Simulation summary

BEEF-vdW predicts that Ga substituting for Hg in CdHg2S3 (C2) (1 in 8) has a ΔE_sub of -0.1 eV.
r2SCAN+rVV10 gives a neutral As vacancy (site 1 of 4) in In5Al3As4Sb4 (R3m) (48-atom cell, from the pure elements) (remark: doubtful: it includes the strain energy of another functional's geometry) an energy of formation of 3.6 eV.
Experiment gives bulk CuAlBr4 (P-42c) an optical gap of 4.39 eV (powder, diffuse reflectance onset). HSE12 gives α-CuAlBr4 (101) (15.0 Å thick film) a calculated band-gap energy of 4.6 eV.
WC gives rhombohedral Mg2Cd3S3Te2 (11-20) (No. 160) (6.4 Å thick film) a CBM depth below vacuum of 3.5 eV.
GGA-PBEsol predicts that fcc Zr has a density of states N(E) averaged over approximately E_F ± 0.4 eV of 1.399 states/eV per atom.
LDA gives tetragonal CaBiO2I (100) (No. 107) (8.0 Å thick film) a calculated band-gap energy of 2.2 eV.
r²SCAN gives the neutral point defect Va_Co (9-fold site) in hexagonal Hf2Co12Si7 (No. 174) (42-atom supercell, elemental reference states) (remark: doubtful: the cells may be in different spin or electronic states, so their differences needn't come from the stated change) an energy of formation of 1.4 eV.
TM predicts that the point defect Pb_Sb (site 1 of 2) in tetragonal Sc8SnSb5 (No. 82) (1 out of 10) has a density of states N(E) averaged over approximately E_F ± 0.4 eV of 0.900 states/eV per atom.
r²SCAN predicts that the point defect S_Te (next to 4 Ag and 2 Bi) in monoclinic Ag3BiTe4 (No. 12) (1 out of 12) has a cell parameter a of 11.75 Å, a b of 8.476 Å, a unit-cell edge length c of 4.374 Å, an average distance from the dopant site to its 6 nearest neighbors of 2.852 Å and a relative change in mean atomic volume of -2.481 %.
GGA-PBEsol predicts that tetragonal Ba2SrReO6 (No. 87) (remark: doubtful: the cell and its end members may not have kept one structure) has a mixing enthalpy with respect to I4/m Ba3ReO6 and I4/m Sr3ReO6 of -74.61 meV/atom.
r²SCAN predicts that the point defect Sr_Ca in tetragonal BaCaFe2O6 (No. 123) (1 out of 4) has a density of states N(E) averaged over approximately E_F ± 0.4 eV of 0.169 states/eV per atom, a DOS spin polarization near E_F of 19.61 %, a net spin magnetic moment per cell of 31.61 μB and a highest spin moment of any atom of 3.294 μB.
r2SCAN+D3(BJ) predicts that tetragonal Mg2Rh9Zn (No. 123) has a density of states N(E) averaged over approximately E_F ± 0.4 eV of 1.033 states/eV per atom.
r2SCAN+SOC predicts that tetragonal Sc4HfRu (No. 123) has a calculated band-gap energy of 0.0 eV.
r2SCAN+rVV10 gives the point defect Pb_Sn in monoclinic SnTi3O7 (No. 11) (1 out of 4) a calculated largest E_g near the Fermi energy of 1.612 eV and a calculated energy gap between occupied and unoccupied states of 1.612 eV.
r2SCAN+rVV10 predicts that cubic Sc3SiC (No. 221) has a density of states N(E) averaged over approximately E_F ± 0.4 eV of 0.422 states/eV per atom.
r²SCAN predicts that a (101) film of Rh5Al (about 11 Å thick ({331} on the underlying cubic axes), with Cu for the outermost Rh) has a work function Φ of 4.6 eV.